First-principles data

compound & symmetry & system & method & remark & result & experiment \\
\hline
CoHf₂N₂ & I4/mmm, no. 139 & - & r²SCAN & - & bulk elastic modulus 267 GPa & - \\
Pt₂Hf₂S₃Se₅ & - & Te on the S site (Te_S) (site 1 of 3) in a sheet, 1 in 9 & GGA-PBEsol & - & electron affinity χ 4.90 eV & - \\
NiY₃Te & P2₁/m, no. 11 & - & HSE12s & - & calculated band-gap energy 0.00 eV & - \\
Sc2SnO2 & I4/mmm & (100) surface, 3.6 Å film & r²SCAN & - & specific surface energy 0.94 J/m² & - \\
AuPt₃ & R3̄m, no. 166 & neutral B in an interstitial position (Bᵢ), 36-atom cell, Pt-rich & r²SCAN & - & defect formation energy -0.54 eV & - \\
Sc2IrAg & P4/mmm & Pt substituting for Ag, 1 in 8 & r²SCAN & - & lattice parameter a 4.704 Å; unit cell dimension c 3.224 Å; ⟨d⟩ from the doped site to its 14 NNs 3.026 Å; per-atom volume change ΔV/V_0 -0.592 % & - \\
Pd2Si & Fm-3m & - & r2SCAN+SOC & - & mean atomic volume 15.3 Å³ per atom & Pd2Si (P-62m): volume 13.94 Å³/atom (diffraction) \\
WTiO4 & Pmc21 & (110) surface, 7.2 Å film & r²SCAN & - & VBM depth below vacuum 4.70 eV & - \\
Tl2MnSnBr6 & R-3 & - & PBEsol+SOC & - & net magnetization 0.50 μB/atom & - \\
Bi₂Sr₅O₂ & P4/mmm, no. 123 & - & r2SCAN50 & - & calculated band-gap energy 3.36 eV & - \\
Ca2AsH & P4/nmm & (100) surface, 4.4 Å film & r2SCAN+D3(BJ) & - & electron affinity χ 1.44 eV & - \\
Al₆Pd₅ & C2/m, no. 12 & neutral Pd vacancy (V_Pd) (site 1 of 3), 33-atom cell & MS0 & - & DOS near E_F (about ±0.4 eV) 0.291 states/eV per atom & - \\
In₂ScYN₄ & P4mm, no. 99 & (110) surface, 11.7 Å film & MS0 & doubtful: it includes the strain energy of another functional's geometry & specific surface energy 0.88 J/m² & - \\
In₇AlSe₈ & Cm, no. 8 & - & r2SCAN+D3(BJ) & - & mean atomic volume 29.0 Å³ per atom & - \\
NiLaAs₂ & P4/nmm, no. 129 & (100) surface, 9.9 Å film & HSE12 & doubtful: it includes the strain energy of another functional's geometry & specific surface energy 0.95 J/m² & - \\
Sc3Pt2Ag3 & P-62m & (10-10) surface, 18.8 Å film & SG4 & - & DOS near E_F (about ±0.2 eV) 0.687 states/eV per atom & - \\
CrMoW & P3m1, no. 156 & (112̄0) surface, 8.6 Å film & HSE & - & workfunction 4.82 eV & - \\
β-H₂CoO₂ & - & sheet, 1 layer & DFT-LDA & - & DOS near E_F (about ±0.2 eV) 0.843 states/eV per atom; spin polarization ratio near the Fermi energy -99.69 %; maximum site-projected spin moment 2.520 Bohr magnetons & - \\
cadmium oxide & P6₃/mmc, no. 194 & (0001) surface, 7.1 Å film & GGA-PBEsol & - & VBM depth below vacuum 5.35 eV & - \\
InTi₄MgC₂ & P6̄m2, no. 187 & neutral Ti-on-In antisite defect (Ti_In), 32-atom cell & TM & - & DOS near E_F (about ±0.4 eV) 0.710 states/eV per atom & - \\
ZnCd₄S₅ & R3m, no. 160 & (112̄0) surface, 8.1 Å film & HISS & - & VBM depth below vacuum 6.99 eV & - \\
CsKSiF2Br2Cl2 & F222 & - & r²SCAN & doubtful & reciprocal of the direction-averaged inverse hole effective mass 1.421 mₑ & - \\
GaRh₂Ir₄Mo & P4/mmm, no. 123 & - & r²SCAN & - & elastic constant C33 481.8 GPa; elastic constant C44 219.6 GPa; ΔH_mix relative to MoRh₆Ga (P4/mmm) and MoIr₆Ga (P4/mmm) -12.29 meV/atom; Voigt-Reuss-Hill Poisson ratio ν_VRH 0.267; polycrystalline longitudinal sound velocity 5.657 km s⁻¹; polycrystalline transverse sound velocity 3.191 km s⁻¹ & - \\
Ga₂Mn₂Sc₂C & C2/m, no. 12 & (100) surface, 13.0 Å film & GGA-PBEsol & doubtful & DOS near E_F (about ±0.2 eV) 0.626 states/eV per atom; spin polarization ratio near the Fermi energy -3.54 %; maximum site-projected spin moment 2.677 Bohr magnetons & - \\